Simulation summary

AlF3 (Pm-3m), +2% biaxial strain in the (001) plane; r2SCAN (remark: doubtful); orientationally averaged effective hole mass (harmonic average) 2.343 mₑ
La2Au4CdGe (R-3m), +1.6% biaxial strain in the (10-10) plane; PBE (remark: doubtful: the k-mesh, or the interpolation on it, may be too coarse); average DOS within approximately ±0.2 eV of the Fermi level 0.459 states/eV per atom
RuCo3Si8 (C2/m); PBEsol; a 12.62 Å; lattice constant b 3.778 Å; lattice parameter c 6.646 Å; theoretical density 5.324 g/cm^3; nearest-neighbor distance averaged over all atoms 2.306 Å; interaxial angle β in the conventional cell 98.33 degrees
LiAgCl3 (R3c); PET-MAD-S 1.6 (machine-learned potential); C11 33.36 GPa; C12 44.30 GPa; C13 26.76 GPa; C33 57.23 GPa; C44 -6.85 GPa
delafossite copper indium oxide, +1.6% biaxial strain in the (11-20) plane; SevenNet-l3i5 (machine-learned potential); E_strain 5.320 meV atom⁻¹; ⟨σ_∥⟩ (tension positive) 3.712 GPa
magnesium germanium nitride (R3m); LAK; calculated smallest valence-to-conduction band gap at the same k-point 0.813 eV [experiment: MgGeN2 (Pna21): band gap 4.28 eV (film, optical transmittance)]
ordered Hf0.25Zr0.75S2 (Cmmm); PBEsol; E_form -1.34 eV/atom
InGaSn2O6 (R3); PBEsol (remark: doubtful: it includes the strain energy of another functional's geometry); E_form -1.52 eV/atom